First-principles data

Compound  Space group  Theory  Volume [Å^3/atom]  measured
niobium(III) nitride  #160  CHGNet 0.3.0 (machine-learned potential)  11.0  NbN (Fm-3m): volume 10.57 Å³/atom (diffraction)